- Sr3CaB8O16 (#3), (1 0 2) surface: r²SCAN surface energy σ 0.6 J m⁻²
- lutetium scandate (LuScO3) (#148), (0001) surface: r²SCAN surface energy σ 1.7 J m⁻²
- LiLaMg2 (#216): r²SCAN enthalpy of formation -0.1 eV atom⁻¹
- BeGa2SnO6 (#62): HSE calculated smallest valence-to-conduction band separation at the same k-point 4.38 eV, density 6.12 g cm⁻³, decomposition energy (negative if stable) 9 meV/atom
- SrLa2O4 (#62): r²SCAN high-frequency dielectric constant ε∞ 4.17, frequency of the softest optical mode at the Brillouin-zone center 51 1/cm, maximum zone-center phonon frequency with LO-TO splitting 568 1/cm, mean infrared-active phonon frequency 122 1/cm
- ZnTi6N4 (#63): r²SCAN density 5.49 g cm⁻³, decomposition energy (negative if stable) 25 meV/atom, cohesive energy of the solid 5.96 eV atom⁻¹, D(EF) 0.46 per eV per atom
- zinc nitride fluoride (Zn2NF) (#33): r²SCAN modulus of rigidity (G) 17.9 GPa, Young modulus 47.2 GPa
- TlSe-type thallium indium disulfide: HSE calculated bandgap energy 1.5 eV; vs lab value: TlInS2 (C2/c): band gap = 2.2 eV (indirect)
- PbSnTeSe (#160): r2SCAN+rVV10 density 7.26 g cm⁻³, decomposition energy (negative if stable) 25 meV/atom, cohesive energy of the solid 3.38 eV atom⁻¹
- GaGeP (P3m1): HSE calculated smallest valence-to-conduction band separation at the same k-point 1.54 eV
- CuBe2 (#139), (1 0 3) surface: r²SCAN surface energy σ 2.1 J m⁻²
- ZnSeS2 (#40): r²SCAN density 3.71 g cm⁻³, decomposition energy (negative if stable) 155 meV/atom, cohesive energy of the solid 2.81 eV atom⁻¹
- Zr4TaN7 (#5): HSEsol enthalpy of formation -1.7 eV atom⁻¹
- manganese sesquioxide (Mn2O3) (#148): r2SCAN+U largest atomic magnetic moment 4.06 μ_B, magnetisation μ0M 0.00 T, E(lowest non-FM order) − E(FM) -18 meV per magnetic atom; vs lab value: Mn2O3 (Pbca): ordered moment = 3.5 μB (for Mn, 2 K, neutron powder diffraction)
- LiGaGe2N4 (I-42m): HSE net magnetic moment μ 0.0 μB/atom
- copper tantalum telluride (Cu3TaTe4) (#42): r²SCAN modulus of rigidity (G) 22 GPa, Young modulus 55 GPa